DFT results

PET-MAD-S 1.6+D3(BJ) (machine-learned potential) run on zincblende aluminium phosphide (remark: without LO-TO splitting) finished: highest zone-center phonon frequency = 441 cm-1; vs experiment: zone-centre TO phonon = 54.5 meV (zincblende)
Tersoff (force field) run on rhombohedral SiGe (R-3m), +1% biaxial strain in the (0001) plane (remark: without LO-TO splitting) finished: highest zone-center phonon frequency = 498 cm-1; vs experiment: Si0.5Ge0.5 (diamond-type random alloy, Fd-3m): highest zone-centre phonon = 490 cm⁻¹ (film, 300 K, Raman scattering)
PBEsol run on tetragonal AlScN2 (P4/mmm), at 6 GPa (remark: without LO-TO splitting) finished: highest zone-center phonon frequency = 654 cm-1
MACE-MPA-0+D3(BJ) (machine-learned potential) run on hexagonal Ga2TeSe (P-6m2), at 4 GPa (remark: without LO-TO splitting) finished: highest zone-center phonon frequency = 298 cm-1
r2SCAN+D3(BJ) run on rocksalt lithium chloride, +1% biaxial strain in the (001) plane (remark: doubtful; without LO-TO splitting) finished: highest zone-center phonon frequency = 265 cm-1; vs experiment: LiCl (Fm-3m): highest zone-centre phonon = 201 cm⁻¹ (film, far-infrared transmission)
PET-OMat-S (machine-learned potential) run on orthorhombic PdLi2O2 (Immm), on the lattice of Li2CuO2 (remark: without LO-TO splitting) finished: highest zone-center phonon frequency = 669 cm-1
r2SCAN run on tetragonal Zr3GeO8 (P4/mmm) (remark: without LO-TO splitting) finished: highest zone-center phonon frequency = 696 cm-1
PBEsol run on tetragonal GaMnY (P4/nmm) (remark: without LO-TO splitting) finished: highest zone-center phonon frequency = 241 cm-1
PBEsol run on orthorhombic CaCsI2Br (Pmmm) (remark: without LO-TO splitting) finished: highest zone-center phonon frequency = 227 cm-1
PET-MAD-S 1.6 (machine-learned potential) run on δ′-NbN (P63/mmc) (remark: without LO-TO splitting) finished: highest zone-center phonon frequency = 663 cm-1
r2SCAN run on trigonal Sn3N4 (tin(IV) nitride) (P31c) (remark: without LO-TO splitting) finished: highest zone-center phonon frequency = 772 cm-1
PET-OMat-S (machine-learned potential) run on trigonal MoNbN2 (P3m1) (remark: without LO-TO splitting) finished: highest zone-center phonon frequency = 620 cm-1